Calculations on BaIrGe [P2_13] with r2SCAN meta-GGA yield a formation enthalpy of -0.66 eV/atom.
Calculations on RbMnPuO6 [P312] with r2SCAN+U yield a μ0M of 0.31 T.
Calculations on Ga5Al [Cmmm] with r2SCAN meta-GGA yield a dNN(Ga–Ga) of 2.77 Å and a first-neighbor distance r(Ga–Al) of 2.80 Å.
With HSE06 hybrid DFT, we obtain for CsFePdF6 [P312] a calculated Eg (direct) of 4.17 eV.
Calculations on LaAuTe2 [Pm] with HSE06 hybrid DFT yield a calculated Eg of 0.50 eV.
Calculations on GaPSe4 [I-4] with r2SCAN+rVV10 yield a Pugh's ratio B/G of 1.56, a speed of sound (longitudinal) of 3.28 km/s, a transverse speed of sound of 1.93 km/s, a vm of 2.14 km/s, a Debye temperature θD of 216 K and a glass limit of κ_lat of 0.46 W/m-K.
With r2SCAN meta-GGA, we obtain for SrMg2F6 [P-31m] a bulk modulus B of 74 GPa.
Calculations on CaIn6 [P4/nbm] with r2SCAN meta-GGA yield an average volume per atom of 27.4 Å³/atom.
With r2SCAN meta-GGA, we obtain for CoIn2 [P4/mmm] an electron occupation of the 3d subshell per cobalt atom of 8.0, a band center ε_3d − EF of occupied Co states of -1.95 eV, an electron occupation of the 5s subshell per indium atom of 1.1, a band center ε_5s − EF of occupied In states of -6.25 eV, an electron occupation of the 5p subshell per indium atom of 2.1 and a band center ε_5p − EF of occupied In states of -3.74 eV.
Calculations on MgZr2Rh2 [Immm] with r2SCAN meta-GGA yield an average volume per atom of 18.4 Å³/atom.
With r2SCAN+rVV10, we obtain for InSb3 [Amm2] a spectral width of the hyperbolic regime of 0.41 eV and an average interband ε₂ between 800 and 2500 nm of 52.
With r2SCAN meta-GGA, we obtain for Ba2GaTaO6 [R-3m] a hole eff. mass (ab plane) of 3.3 mₑ and a hole effective mass along the c axis of 5.8 mₑ.
With r2SCAN meta-GGA, we obtain for columbite-type MgV2O6 [Pbcn] a bulk modulus B of 149 GPa.
Calculations on TlPuH2Br8 [P-1] with r2SCAN+rVV10 yield a splitting between the top valence band and the next same-spin band of 0.17 eV.
Calculations on YMnAlO5 [Pbam] with r2SCAN+U yield a ΔE_hull of 0.0 meV/atom and a mass density of 4.95 g/cm^3.
With r2SCAN meta-GGA, we obtain for Cs2Al2Si3O10 [Fdd2] a mean Bader atomic volume of cesium of 37.2 Å^3, a mean Bader atomic volume of aluminum of 3.5 Å^3, a mean Bader atomic volume of silicon of 2.7 Å^3 and a mean Bader atomic volume of oxygen of 18.2 Å^3.
With r2SCAN meta-GGA, we obtain for FeCo2Ni9 [P4/mmm] an ε″ (interband, 3 eV) of 14 and an ε″ (interband, 5 eV) of 4.1.
With r2SCAN meta-GGA, we obtain for Ba4CuAu3 [Pmm2] an average volume per atom of 33.5 Å³/atom.
Calculations on TaNb4Si3 [I4/mcm] with r2SCAN meta-GGA yield an ε″ (interband, 3 eV) of 18 and an ε″ (interband, 5 eV) of 12.
With r2SCAN meta-GGA, we obtain for Sc6GaSe3S2 [C2/m] an electron occupation of the 4p subshell per selenium atom of 4.8, a band center ε_4p − EF of occupied Se states of -4.80 eV, an electron occupation of the 3p subshell per sulfur atom of 4.8 and a band center ε_3p − EF of occupied S states of -5.58 eV.
Calculations on C6H7O3F [P1] with r2SCAN+rVV10 yield an average volume per atom of 7.9 Å³/atom. In experiments on it, the volume is 8.39 Å³/atom (150 K, diffraction).
Calculations on HfZrPd [I4mm] with r2SCAN meta-GGA yield an average volume per atom of 19.7 Å³/atom.
With r2SCAN meta-GGA, we obtain for NbAu8 [I4/mmm] a DOS at EF of 0.54 per eV per atom.
Calculations on EuHg [Pm-3m] with r2SCAN+U yield a mean local plus induced spin moment per Eu atom of 7.3 Bohr magnetons.